Simulation summary

cesium potassium sodium antimonide (CsKNaSb) (P-3m1), -4.5% uniaxial strain along [11-20]
functional: HSE06
a-axis lattice constant: 5.686 angstrom
lattice parameter c: 12.20 angstrom
mass density: 3.173 g cm⁻³
average distance from each atom to its closest neighbor: 3.452 angstrom
minimum distance from Cs to its nearest neighbors: 3.831 angstrom
maximum distance from Cs to its first-shell neighbors: 4.575 angstrom

calcium iron silicide (CaFe<sub>2</sub>Si<sub>2</sub>) (I4/mmm), -1% uniaxial strain along [100]
functional: HSE06
remark: doubtful; without LO-TO splitting
highest optical phonon frequency at Γ: 361 cm^-1

CoPt<sub>2</sub>NiAl<sub>4</sub> intermetallic (Cmmm)
functional: HSE06
density of states within about 0.2 eV of the Fermi energy: 0.280 states/eV per atom

Li2Cd2BrCl5 (P1)
functional: r²SCAN+rVV10
average volume per atom: 21.9 Å³/atom

Pb<sub>2</sub>CdSe<sub>2</sub>Te (P3m1)
functional: LDA
remark: without LO-TO splitting
highest optical phonon frequency at Γ: 150 cm^-1

NaLaYAg (P4mm)
functional: optPBE-vdW
frequency of the lowest Γ-point optical mode (negative values denote imaginary frequencies): 69.63 cm^-1

Mo<sub>5</sub>Cu intermetallic (P4/mmm)
functional: r2SCAN
mass density: 10.02 g cm⁻³
average distance from each atom to its closest neighbor: 2.678 angstrom
a-axis lattice constant: 3.196 angstrom
lattice parameter c: 8.813 angstrom
avg. NN distance at the Mo site (14 neighbors): 2.883 angstrom

scandium telluride (ScTe) (P6<sub>3</sub>/mmc), at 1.5 GPa
functional: r2SCAN
average volume per atom: 24.9 Å³/atom
observed: ScTe (P63/mmc) at ambient pressure: volume 24.71 Å³/atom (293 K, diffraction)

iridium palladium oxide (IrPdO<sub>4</sub>) (Cmmm), +0.75% biaxial strain in the (001) plane
functional: PBEsol
density of states within about 0.2 eV of the Fermi energy: 0.687 states/eV per atom
near-E<sub>F</sub> spin polarization: 6.20 %
maximum local spin moment: 0.241 μ_B
total energy per atom referenced to zero strain: 1.273 meV per atom
mean in-plane stress σ<sub>∥</sub> (positive = tensile): 2.369 GPa

TlHfS2Cl (P21/m), -3% uniaxial strain along [010]
functional: evGW@r²SCAN
calculated band gap: 2.91 eV

sodium thallium sulfide (NaTlS) (P3m1)
functional: PBEsol
calculated band gap: 1.47 eV

Sn<sub>3</sub>GeO<sub>8</sub> (P-4m2), at 5 GPa
functional: SevenNet-l3i5 (machine-learned potential)
average volume per atom: 13.0 Å³/atom

Pd<sub>2</sub>Au intermetallic (I4/mmm)
functional: r2SCAN
average volume per atom: 15.8 Å³/atom

copper gallium oxide (CuGaO<sub>2</sub>) (I-42d)
functional: TASK
density of states within about 0.2 eV of the Fermi energy: 0.475 states/eV per atom

strontium lanthanum tin oxide (SrLa<sub>2</sub>SnO<sub>6</sub>) (R-3)
functional: r2SCAN
hole eff. mass (directional harmonic avg.): 1.215 m_0

Ga<sub>3</sub>AlAs<sub>2</sub>P<sub>2</sub> (Cmm2)
functional: PBEsol
frequency of the lowest Γ-point optical mode (negative values denote imaginary frequencies): 79.17 cm^-1
lattice thermal conductivity (κ<sub>xx</sub> + κ<sub>yy</sub> + κ<sub>zz</sub>)/3 at 300 K: 29.42 W m-1 K-1
directionally averaged lattice thermal conductivity at 300 K without isotope scattering: 30.00 W m-1 K-1

KTlS2 (P-6m2), on the lattice of RbTlS2
functional: r2SCAN
calculated E<sub>g</sub> (direct): 1.904 eV

sodium zinc arsenide (NaZn<sub>4</sub>As<sub>3</sub>) (R-3m)
functional: PET-MAD-S 1.6 (machine-learned potential)
E<sub>f</sub>: -0.37 eV per atom

Mg<sub>4</sub>SeTe<sub>3</sub> (I-42m), +1.6% biaxial strain in the (001) plane
functional: evGW@r²SCAN
calculated E<sub>g</sub> (direct): 3.910 eV

HfMnRuRh intermetallic (F-43m)
functional: HSE06
E<sub>f</sub>: -0.76 eV per atom

CaTeO<sub>4</sub> (P2/c)
functional: GAM
ε<sub>∞</sub> (isotropic average): 3.662
static refractive index n(0) averaged over directions: 1.914

Mg<sub>9</sub>InGa<sub>2</sub> intermetallic (P4/mmm)
functional: SevenNet-0 (machine-learned potential)
elastic constant C<sub>44</sub>: 6.43 GPa
Poisson's ratio (Hill): 0.408
polycrystalline longitudinal sound velocity: 4.018 km s⁻¹
transverse elastic wave velocity in the polycrystal: 1.581 km s⁻¹
Debye characteristic temperature from elastic data: 192.3 K

Sr<sub>2</sub>ZnO<sub>2</sub>Cl<sub>2</sub> (C2/m)
functional: HLE16
hole eff. mass (directional harmonic avg.): 3.270 m_0

Ba<sub>2</sub>NCl (R-3m)
functional: PET-OMAD-S (machine-learned potential)
compression modulus: 40 GPa